Formula & Symmetry & System & Functional & Remark & Result & experiment \\
\hline
fluorite-type SrCl2 & Fm-3m, cubic & - & LAK & - & mean atomic volume 28.7 Å³/atom & volume = 28.30 Å³/atom (diffraction) \\
spinel ZnCr2Se4 & - & - & B3LYP & - & computed E_gap 1.56 eV & optical gap = 1.3 eV (spinel, 298 K) \\
hexagonal Ti5Si3 & - & - & optB86b-vdW & - & bulk modulus K 144 GPa & bulk modulus = 140 GPa (single crystal, Hill average of elastic constants measured by resonance) \\
antifluorite Mg2Sn & Fm-3m, cubic & - & HSEsol & - & bulk modulus K 48 GPa & bulk modulus = 41.66 GPa (298 K, adiabatic) \\
HgCl2 & Pnma, orthorhombic & - & DFT (PBEsol) & it relaxed far from the starting structure & unit-cell parameter a 13.700 Å; b lattice parameter 6.160 Å; c-axis lattice parameter 3.995 Å & a = 12.735, b = 5.963, c = 4.325 Å (diffraction, on the paper's own axes) \\
AlH3 & R-3c & - & PBE0 & - & formation enthalpy -0.05 eV per atom & formation enthalpy = -12 kJ/mol (298 K, calorimetry) \\
RuO2 & Pa-3 & - & optB86b-vdW & - & Ru spin magnetic moment ms 0.00 μB & - \\
A15 Mo3Ga & Pm-3n & - & BEEF-vdW & - & formation enthalpy -0.14 eV per atom & formation enthalpy = -0.172 eV/atom (powder, high-temperature direct synthesis calorimetry) \\
pseudowollastonite-type SrSiO3 & - & - & HSE06+D3 & - & computed E_gap 6.54 eV & - \\
Ca2CuO3 & Immm, orthorhombic & - & r2SCANh & - & polycrystalline shear modulus G 73.0 GPa; isotropic Young's modulus 184 GPa; isotropic transverse contraction ratio 0.260; elastic stiffness constant C11 197 GPa; elastic stiffness constant C12 39.7 GPa; elastic stiffness constant C13 48.6 GPa & - \\
CsLu7S11 & Cmce, orthorhombic & - & LAK & - & mean atomic volume 25.9 Å³/atom & volume = 25.13 Å³/atom (293 K, diffraction) \\
HoIr2 & Fd-3m & - & r2SCANh & - & unit-cell parameter a 7.489 Å & a = 7.503 Å (diffraction) \\
zinc-blende BSb & - & r²SCAN-relaxed geometry & G₀W₀@PBE & - & computed Eg (direct) 3.18 eV & - \\
PbCuAsS3 & Pmn21, orthorhombic & - & BLYP & of the electrons alone, at long wavelengths & real part of the refractive index 2.83; optical birefringence 0.152 & - \\
Bi7O5F11 & C2, monoclinic & r²SCAN-relaxed geometry & G₀W₀@r2SCAN & - & computed Eg (direct) 6.06 eV & band gap = 4.05 eV (UV-vis diffuse reflectance) \\
La2ZrS5 & Pnma, orthorhombic & r²SCAN-relaxed geometry & an optimally tuned hybrid with spin-orbit coupling & - & computed Eg (direct) 2.02 eV & - \\
cubic SrF2 & Fm-3m, cubic & r²SCAN-relaxed geometry & r2SCAN's gap plus its shift to 300 K, by r2SCAN's harmonic phonons, and in part a learned potential's expansion of a structure that it relaxed and DFT didn't & - & computed E_gap 6.50 eV & - \\
Ba2CuTeO6 & C2/m, monoclinic & - & hybrid DFT (HSE06) & - & mean atomic volume 14.2 Å³/atom & Ba2CuTeO6 (I4/m): volume = 13.50 Å³/atom (diffraction) \\
akimotoite (MgSiO3) & - & - & HSEsol & - & formation enthalpy -2.95 eV per atom & formation enthalpy = -1490 kJ/mol, or -3.0875 eV/atom (ilmenite, 298 K) \\
Th3Si2 & P4/mbm, tetragonal & - & BLYP & - & mean atomic volume 27.1 Å³/atom & volume = 25.50 Å³/atom (diffraction) \\
Cr2GaC & P63/mmc, hexagonal & - & BLYP & - & unit-cell parameter a 2.942 Å; c-axis lattice parameter 12.595 Å & a = 2.884, c = 12.605 Å (powder XRD) \\
kotoite-type Ni3(BO3)2 & - & structure from r2SCAN with a Hubbard U correction & DFT (PBEsol) & on the structure from r²SCAN+U & optical permittivity ε_opt 7.31 & - \\
B2 ScRu & - & - & HSE06+D3 & - & formation enthalpy -0.74 eV per atom & formation enthalpy = -89 kJ/mol (powder, direct synthesis calorimetry) \\
Tl4PbTe3 & I4/mcm, tetragonal & - & r2SCAN+D3 & - & mean atomic volume 32.5 Å³/atom & volume = 31.96 Å³/atom (diffraction) \\
clathrate-I Ba4Au3Ge20 & - & - & r2SCANh & - & formation enthalpy -0.36 eV per atom & - \\
La3Si2 & P4/mbm, tetragonal & - & MS2 & - & magnetization M 0.05 μB/atom & - \\
Nb4AlC3 MAX phase & - & - & HSEsol & - & formation enthalpy -0.74 eV per atom & - \\
defect chalcopyrite CdIn2Te4 & I-4 & - & DFT (PBE) & - & computed Eg (direct) 0.82 eV & smallest direct gap = 1.25 eV \\
C15 TaV2 & Fd-3m & - & vdW-DF3-opt2 & - & formation enthalpy -0.10 eV per atom & - \\
sphene (CaTiSiO5) & C2/c, monoclinic & - & HSEsol & - & computed E_gap 4.79 eV & - \\
CsErZnSe3 & Cmcm, orthorhombic & using the r2SCAN-rVV10 relaxed structure & LAK & 4f levels left out & computed Eg (direct) 2.87 eV & optical gap = 2.56 eV (for the face normal to the 10.9 Å axis, at an unstated temperature, by optical absorption, on a single crystal) \\
KIn(TeO3)2 & Pnma & - & HSE06, corrected for spin-orbit coupling & - & formation enthalpy -1.32 eV per atom & - \\